DFT results

DFT (PBEsol) gives α-Si3N4 in P31c (-1% biaxial strain in the (11-20) plane) an atomic volume of 10.4 Å3/atom. As measured, unstrained Si3N4 (P31c) has a volume of 10.49 Å³/atom (diffraction).

LDA (VWN) predicts that Fe4Co3Ni in I4/mmm (+2.4% biaxial strain in the (100) plane) has a net spin moment of 2.12 μ_B/atom.